Calculated properties

[PBE] orthorhombic manganese osmium silicide Mn3OsSi3 (No. 62): volume = 13.6 Å³ per atom
[PBE] trigonal Mg2PBr (No. 156), biaxial ε∥ = -1.2%, (0001) plane: volume = 23.0 Å³ per atom
[PBEsol] PbSn4SeTe4 (I4/mmm), +1% biaxial strain in the (001) plane: volume = 31.1 Å³ per atom
[PBE] HgZnSb (P4/nmm): volume = 26.7 Å³ per atom
[MACE-MPA-0 (machine-learned potential)] trigonal Ga2BAs3 (No. 156): volume = 20.5 Å³ per atom
[PBEsol] rhombohedral potassium lithium tantalum oxide KLiTa2O6 (No. 146), +3% strain applied along the [0001] axis: volume = 12.6 Å³ per atom
[GFN1-xTB (tight binding)] tetragonal In2PAs (No. 115): volume = 27.2 Å³ per atom
[LDA] tetragonal indium lithium oxide InLiO (No. 123): volume = 12.8 Å³ per atom
[r2SCAN] hexagonal CoSb6Te2 (No. 189): volume = 27.1 Å³ per atom
[CHGNet 0.3.0 (machine-learned potential)] tetragonal Ba2FeNbO6 (barium ferroniobate) (No. 123): volume = 14.0 Å³ per atom
[MACE-MPA-0+D3(BJ) (machine-learned potential)] LaGaBi2O6 (R3): volume = 14.9 Å³ per atom
[PET-MAD-S 1.6+D3(BJ) (machine-learned potential)] tetragonal RbH8InN4 (No. 85), biaxial ε∥ = +1.5%, (001) plane: volume = 11.6 Å³ per atom
[PBE+D3(BJ)] monoclinic W2Mo2S3Te5 (No. 6), -0.75% strain applied along the [100] axis: volume = 21.8 Å³ per atom
[PBEsol] trigonal indium gallium antimonide InGaSb2 (No. 156), -3% strain applied along the [11-20] axis: volume = 31.1 Å³ per atom
[WC] rhombohedral yttrium gallium nitride YGaN2 (No. 166): volume = 11.8 Å³ per atom
[PBE] cubic SrSnNbTiO6 (No. 216), biaxial ε∥ = -0.75%, (001) plane: volume = 12.7 Å³ per atom
[PBEsol] orthorhombic SnSi3C2Ge2 (No. 38): volume = 16.3 Å³ per atom
[LDA] RbAgF3 (Pm-3m), -0.5% uniaxial strain along [111]: volume = 15.4 Å³ per atom [experiment: unstrained RbAgF3 (I4/mcm): volume = 16.94 Å³/atom (diffraction)]
[PBE] hexagonal indium copper aluminum oxide InCuAl2O4 (No. 187): volume = 11.2 Å³ per atom
[PET-OMAD-S (machine-learned potential)] rhombohedral vanadium tungsten nitride VW2N3 (No. 155), ordering with R32 symmetry, 42% of pairs unlike: volume = 9.6 Å³ per atom
[r2SCAN] elemental bismuth-II: volume = 33.9 Å³ per atom [experiment: Bi (R-3m): volume = 35.39 Å³/atom (diffraction)]
[MACE-MPA-0 (machine-learned potential)] YScTa2O8 (P2), +1.6% uniaxial strain along [010]: volume = 12.7 Å³ per atom
[PET-OMat-S (machine-learned potential)] orthorhombic titanium niobium vanadium nitride Ti3Nb2VN6 (No. 38), biaxial ε∥ = -1.5%, (001) plane: volume = 9.7 Å³ per atom
[LDA] monoclinic platinum palladium silicide PtPdSi2 (No. 11): volume = 14.6 Å³ per atom
[PBE] B2 TiZn (No. 221), biaxial ε∥ = -0.8%, (001) plane: volume = 15.4 Å³ per atom
[PBE+D3(BJ)] hexagonal vanadium tungsten selenide VWSe4 (No. 187): volume = 19.5 Å³ per atom
[MACE-MPA-0 (machine-learned potential)] Ni4B3 (C2/c): volume = 8.4 Å³ per atom [experiment: volume = 8.52 Å³/atom (diffraction)]
[PBEsol] BaAlGe (P-6m2), +1.5% biaxial strain in the (0001) plane: volume = 28.2 Å³ per atom
[PBEsol] tetragonal SnPbSi2Ge4 (No. 82): volume = 25.3 Å³ per atom
[PBE] monoclinic vanadium zirconium titanium silicide VZr4Ti3Si8 (No. 6): volume = 16.2 Å³ per atom
[MACE-MPA-0 (machine-learned potential)] orthorhombic potassium copper niobium selenide KCu2NbSe4 (No. 40): volume = 27.6 Å³ per atom [experiment: volume = 25.42 Å³/atom (diffraction)]
[PW91] GeSi2O6 (C2): volume = 12.9 Å³ per atom